Simulation summary

β-TaNO (P21/c) was studied in r²SCAN, where its V/N equals 10.7 Å^3/atom. Measurements on TaNO (P21/c) find a volume of 10.76 Å³/atom (diffraction). lanthanum nitride (LaN) (P6_3/mmc) was studied in r²SCAN (remark: doubtful: the gap is so narrow that the bands may be crossed or inverted), where its calculated E_gap equals 0.04 eV. SrCdBiF (P4/nmm) (under uniaxial strain of -2% in the [110] direction) was studied in r²SCAN, where its strain energy per atom equals 1.356 meV per atom and its axial stress under uniaxial loading (tensile positive) equals -0.889 GPa. Within r²SCAN, Sc2ZrPdPt2 (C2/c) (+1% equibiaxial strain in (001)) (remark: without LO-TO splitting) is found to have a top zone-centre optical mode of 230 cm^-1. Within r²SCAN+SOC, BaSnF6 (R-3m) (-2% uniaxial strain along [11-20]) is found to have a calculated E_gap of 6.13 eV. Within SevenNet-l3i5 (machine-learned potential), MoTiAl2 (P4/mmm) is found to have a V/N of 15.5 Å^3/atom. Na3TeO3F3 (R3) (at 3 GPa) was studied in r²SCAN, where its lowest Γ-point phonon frequency excluding acoustic modes (imaginary reported as negative) equals 140.6 cm^-1. Within GGA-PBEsol, TiRhCu (I4mm) is found to have a ΔHf of -0.48 eV atom⁻¹. Mo2Sn3Ge (Fmm2) (using the Mo2Sn3Pb cell parameters) was studied in HSE, where its lowest Γ-point phonon frequency excluding acoustic modes (imaginary reported as negative) equals 95.79 cm^-1. Within SevenNet-l3i5 (machine-learned potential), MgGe2S2Se (Immm) is found to have a lowest Γ-point phonon frequency excluding acoustic modes (imaginary reported as negative) of -155.7 cm^-1. Within GGA-PBEsol, Ca2VN3 (C2/c) (using the Ca2NbN3 cell parameters) (remark: without LO-TO splitting) is found to have a top zone-centre optical mode of 729 cm^-1. Mg2SnGeAs4 (I-4) was studied in WC, where its lowest Γ-point phonon frequency excluding acoustic modes (imaginary reported as negative) equals 61.80 cm^-1.